Computed values

With PET-MAD-S 1.6 (machine-learned potential), we obtain for LaNi2P2 (I4/mmm) (+1% biaxial strain in the (001) plane) (remark: doubtful: it relaxed to a cell whose proportions differ from the given one's by over 8%) a strain energy of 1.721 meV per atom and an average in-plane stress (tensile positive) of 1.698 GPa. Calculations on VHfCa2Sb4 (P2/m) with r²SCAN+SOC yield a total magnetic moment per atom of 0.23 μB per atom. Calculations on Mg2TeS (Cm) with SCAN+rVV10 yield a formation enthalpy of -1.28 eV per atom. Calculations on Al3CuRuFe (I4/mmm) with r²SCAN yield a ρ_calc of 6.609 g/cm^3, an average nearest-neighbor distance ⟨dNN⟩ of 2.503 angstrom, an a-axis length of 4.212 angstrom, a unit-cell parameter c of 17.07 angstrom, a mean nearest-neighbour (NN) distance of iron for a coordination number of 14 of 2.698 angstrom and a mean nearest-neighbour (NN) distance of ruthenium for a coordination number of 14 of 2.699 angstrom. With GGA-PBEsol, we obtain for Ba2Au2Na2TeSe3 (P1) (remark: doubtful) a harmonic average of the effective mass of holes over crystal directions of 0.662 m₀. With HSE06, we obtain for PtV2HfS8 (C2/m) a V/N of 20.1 Å^3/atom. Calculations on PbCdCu2S2Se2 (C2) (using the Cu2CdGeS2Se2 cell parameters) with GGA-PBEsol (remark: without LO-TO splitting) yield a highest Γ-point phonon frequency of 349 cm-1. Calculations on SnHfSe2Te2 (C2/m) ((100) biaxial strain, ε = +1%) with rVV10 yield a D(E) averaged from about 0.2 eV below to about 0.2 eV above EF of 0.460 states/eV per atom, a strain energy of 1.136 meV per atom and an average in-plane stress (tensile positive) of 0.624 GPa. Calculations on LaHCl2 (P6_3/mmc) with rVV10 yield a V/N of 22.7 Å^3/atom. Calculations on GaAlB2N4 (Pm) (+3% biaxial strain in the (010) plane) with LAK yield a strain energy of 29.24 meV per atom and an average in-plane stress (tensile positive) of 18.70 GPa. With PET-MAD-S 1.6 (machine-learned potential), we obtain for ZnHg3Se2Te2 (R3m) a lowest zone-center optical phonon frequency (negative if imaginary) of 18.75 cm-1. With revTPSS, we obtain for RbYRuH6 (F-43m) (on the lattice of KYRuH6) a calculated band-gap energy of 2.28 eV. With PET-OMAD-S (machine-learned potential), we obtain for Zn4S3Te (R3m) (-1.5% uniaxial strain along [0001]) a strain energy of 1.545 meV per atom and a uniaxial stress σ (positive in tension) of -1.590 GPa. With PET-MAD-S 1.6 (machine-learned potential), we obtain for Mo5Ta3 (P4/mmm) a V/N of 16.5 Å^3/atom. Calculations on MoW3S5Se3 (P3m1) with r²SCAN (remark: doubtful: it includes the strain energy of another functional's geometry) yield a formation enthalpy of -0.80 eV per atom. Experimentally, BeF2 (P6222) has a volume of 12.43 Å³/atom (diffraction). With r²SCAN, we obtain for beryllium fluoride (I-42d) a V/N of 12.5 Å^3/atom.